r²SCAN+U run on hexavanadium tridecaoxide (V6O13) in C2/m finished: modulus of elasticity in shear (isotropic) = 73.7 GPa, polycrystalline elastic modulus E = 194 GPa, Poisson's ratio (polycrystalline average) = 0.318, elastic modulus C11 = 307 GPa, elastic modulus C12 = 144 GPa, elastic modulus C13 = 95.4 GPa
MS2 run on spinel CoCr2O4 in Fd-3m finished: net magnetic moment μ = 0.00 μB/atom [experimental value: saturation moment per atom = 0.0257 μB (spinel)]
DFT-HSE06 run on gallium antimonide (GaSb) finished: computed direct band gap = 0.68 eV [experimental value: band gap = 0.68 eV (300 K)]
HSE06+D3, Reuss's bound, as under hydrostatic pressure run on rhodochrosite (manganese carbonate) (remark: D3 may have made this false) finished: bulk modulus = 110 GPa [experimental value: bulk modulus = 108 GPa (compression equation of state)]
r²SCAN+rVV10 run on sodium ditungstate (Na2W2O7) in Cmce finished: static k value = 8.5 [experimental value: static permittivity = 8.1 (ceramic, microwave frequency)]
r²SCAN+rVV10 run on chalcopyrite silver aluminum sulfide finished: average volume per atom = 21.0 Å^3/atom [experimental value: volume = 20.80 Å³/atom (diffraction)]
SCAN run on CsSmGeSe4 in P212121 finished: lattice constant a = 6.777 Å, unit cell dimension b = 7.123 Å, lattice constant c = 18.481 Å [experimental value: a = 6.707, b = 7.067, c = 18.334 Å (298 K, diffraction, on the paper's own axes)]
r²SCANh run on C15 Ir2Y finished: formation energy = -0.90 eV atom⁻¹ [experimental value: formation enthalpy = -178 kJ/mol, or -0.616 eV per atom (give or take 0.029, by direct-synthesis calorimetry)]
r²SCAN0 run on KSbSe2 in P-1, based on the r²SCAN-rVV10 crystal structure finished: computed direct band gap = 2.95 eV
DFT-r2SCAN run on ErPdBi in F-43m finished: modulus of elasticity in shear (isotropic) = 42.7 GPa, Poisson's ratio (polycrystalline average) = 0.297, elastic modulus C11 = 143 GPa, elastic modulus C12 = 65.0 GPa, elastic modulus C13 = 65.0 GPa, elastic modulus C33 = 143 GPa
DD-r²SCANH with spin-orbit coupling run on β-AgI in P63mc, on the r2SCAN+rVV10 structure finished: computed E_gap = 2.98 eV [experimental value: band gap = 2.8 eV]
SCAN run on beryllium sulfate (BeSO4) in I-4 finished: average volume per atom = 11.4 Å^3/atom [experimental value: volume = 11.59 Å³/atom (diffraction)]
vdW-DF2 run on gallium arsenide (GaAs) finished: computed E_gap = 0.00 eV [experimental value: band gap = 1.43 eV (bulk)]
BEEF-vdW run on alpha-tungsten monoboride in I41/amd finished: average volume per atom = 10.5 Å^3/atom [experimental value: volume = 10.27 Å³/atom (diffraction)]
rVV10 run on farringtonite magnesium phosphate in P21/c finished: formation energy = -2.74 eV atom⁻¹ [experimental value: formation enthalpy = -3780.7 kJ/mol (298 K)]
G0W0@r²SCAN run on NaScSe2O6 in Pnma, at the r²SCAN equilibrium geometry finished: computed direct band gap = 6.64 eV [experimental value: optical gap = 5.5 eV (298 K, UV-vis diffuse reflectance)]
revPBE+D3 run on K2AgVS4 (potassium silver vanadium sulfide) in Fddd finished: formation energy = -0.93 eV atom⁻¹
DFT-HSE06 run on cesium metavanadate (CsVO3) in Pbcm, at the r²SCAN equilibrium geometry (remark: it relaxed far from the starting structure) finished: computed E_gap = 4.71 eV [experimental value: optical gap = 3.4 eV (absorption edge, approximate)]
OFR2 run on Hg3AsS4Br in P63mc finished: average volume per atom = 25.1 Å^3/atom
rVV10 run on zinc-blende boron antimonide finished: formation energy = 0.40 eV atom⁻¹
revPBE run on CdSb in Pbca finished: average volume per atom = 31.2 Å^3/atom [experimental value: volume = 28.46 Å³/atom (diffraction)]
DFT-PBEsol run on DyFeO3 in Pnma finished: average volume per atom = 10.9 Å^3/atom [experimental value: volume = 11.31 Å³/atom (293 K, diffraction)]
MS2 run on YNaTe4O10 in P42/nbc finished: computed direct band gap = 3.46 eV
revPBE+D3 run on beta-gallium nitride (remark: without LO-TO splitting) finished: highest Γ-point phonon frequency = 539 1/cm [experimental value: highest zone-centre phonon = 552 cm⁻¹]